DFT results

formula & symmetry & system & theory & remark & maximum zone-center phonon frequency (no LO-TO splitting) [cm⁻¹] & expt. \\
\hline
RuCuCo & Imm2 & - & PET-OMat-S (machine-learned potential) & without LO-TO splitting & 258 & - \\
rhombohedral Sc$_{2}$O$_{3}$ & R-3c, no. 167 & -2% uniaxial strain along [1-100] & GGA-PBEsol & without LO-TO splitting & 646 & unstrained Sc2O3 (Ia-3): highest zone-centre phonon 669 cm⁻¹ (powder, Raman) \\
tetragonal HfO$_{2}$ & P4$_{2}$/nmc, no. 137 & -1% biaxial strain in the (110) plane & GGA-PBEsol & without LO-TO splitting & 681 & unstrained HfO2 (monoclinic, P21/c): highest zone-centre phonon 774 cm⁻¹ (highest Raman-active mode, Raman spectroscopy) \\
La2RuAlO6 & P4/mmm & - & GGA-PBE & without LO-TO splitting & 770 & - \\
ZrSSe & - & sheet, on the lattice of SnSSe & GGA-PBE & without LO-TO splitting & 303 & - \\
trigonal Zn$_{2}$STe & P3m1, no. 156 & - & Stillinger-Weber (force field) & without LO-TO splitting & 419 & - \\
monoclinic LuScNi$_{4}$O$_{8}$ & C2/m, no. 12 & - & PET-OMat-S (machine-learned potential) & without LO-TO splitting & 623 & - \\
Ruddlesden-Popper Sr$_{2}$HfO$_{4}$ & I4/mmm, no. 139 & - & PET-OMAD-S (machine-learned potential) & without LO-TO splitting & 606 & - \\
rhombohedral MgZnO$_{2}$ & R-3m, no. 166 & +1% uniaxial strain along [11-20] & MACE-MPA-0 (machine-learned potential) & without LO-TO splitting & 541 & - \\
tetragonal HgZnTe$_{2}$ & P-4m2, no. 115 & - & DFT-LDA & without LO-TO splitting & 181 & - \\
SnPtSe$_{4}$ & - & freestanding sheet, +2.4% uniaxial strain in its plane, at right angles to a shortest lattice vector & GGA-PBE & without LO-TO splitting & 224 & - \\
cubic KTaO$_{3}$ & - & +2.4% biaxial strain in the (111) plane & r²SCAN & without LO-TO splitting & 510 & unstrained KTaO3 (Pm-3m): highest zone-centre phonon 543 cm⁻¹ (powder, 300 K, infrared reflectivity) \\
rhombohedral Mg$_{2}$AsI & R3m, no. 160 & -1.5% uniaxial strain along [11-20] & GGA-PBEsol & without LO-TO splitting & 345 & - \\
orthorhombic PbSnS$_{2}$ & Pmm2, no. 25 & - & r²SCAN & without LO-TO splitting & 159 & - \\
orthorhombic In$_{2}$AlN$_{3}$ & Imm2, no. 44 & -3.6% uniaxial strain along [001] & SevenNet-l3i5+D3(BJ) (machine-learned potential) & without LO-TO splitting & 682 & - \\
rhombohedral MgPbZn$_{3}$S$_{5}$ & R3m, no. 160 & - & PET-MAD-S 1.6 (machine-learned potential) & without LO-TO splitting & 376 & - \\